- fergusonite lanthanum niobate in C2/c, no. 15, +2% biaxial strain in (010), no Poisson relaxation: optB86b-vdW calculated smallest direct gap 3.870 eV; vs observed: LaNbO4 (C2/c): optical gap 4.35 eV (from a fit that allows for excitons, at an unstated temperature, by diffuse reflectance, on a powder)
- Ga2AlP3 in I-4m2, +2% biaxial strain in the (001) plane: DD-r2SCANH calculated smallest direct gap 2.257 eV